DFT results

[HSE06@PBE] Cs2ClBr (R-3m), (10-10) surface, 4.4 Å film: theoretical band-gap energy = 4.43 eV
[WC] (100) ferroelectric orthorhombic HfO₂ surface, t_film = 10.4 Å: theoretical band-gap energy = 4.06 eV; vs lab value: bulk HfO2 (phase not stated): band gap = 5.5 eV
[vdW-DF] (100) SnCuAg₂ surface (Pmn2₁, orthorhombic), t_film = 9.2 Å: theoretical band-gap energy = 0.00 eV
[HSE06] alpha-GeSe (Pnma): theoretical band-gap energy = 1.13 eV; vs lab value: band gap = 1.08 eV (powder, optical reflectance)
[MS2] (112̄0) MoW₆ surface (R3̄, rhombohedral), t_film = 6.0 Å: theoretical band-gap energy = 0.00 eV
[HSE06@PBE] AlGa₃AsP₂Sb (Pmm2, orthorhombic): theoretical band-gap energy = 1.19 eV
[PBE] Ta₂Ba₃O₈ (R3̄m, rhombohedral): theoretical band-gap energy = 4.42 eV
[HSE06@PBE] HfZrO4, (010) film, about 10 Å thick (on the ordered crystal's own axes), with S for the outermost O: theoretical band-gap energy = 3.71 eV
[r2SCAN] (101̄0) YMg₂ Laves phase surface, t_film = 5.2 Å: theoretical band-gap energy = 0.00 eV
[vdW-DF2] ordered GaSe₀.₅S₀.₅ (P3̄m1, trigonal), nanosheet, 3 layers thick: theoretical band-gap energy = 1.53 eV
[HSE06+D3(BJ)] (100) MgCaH₄ surface (P2₁/m, monoclinic), t_film = 11.5 Å: theoretical band-gap energy = 3.66 eV
[PBE] (110) thortveitite-type In₂Ge₂O₇ surface, t_film = 5.3 Å: theoretical band-gap energy = 1.56 eV; vs lab value: bulk In2Ge2O7 (C2/m): band gap = 4.43 eV
[HSEsol] (101̄0) ordered ZnS₀.₅Se₀.₅ surface (P6₃mc, hexagonal), t_film = 3.4 Å: theoretical band-gap energy = 3.30 eV
[LDA] (112̄0) AlGaNAs surface (P3m1, trigonal), t_film = 3.5 Å: theoretical band-gap energy = 2.13 eV
[WC+SOC] (111) face-centered cubic Au surface, t_film = 4.7 Å: theoretical band-gap energy = 0.00 eV; vs lab value: bulk Au (Fm-3m): band gap = 0 eV (a metal, no gap)
[AM05] (100) MnRbTe₂ surface (I4̄m2, tetragonal), t_film = 4.3 Å: theoretical band-gap energy = 0.00 eV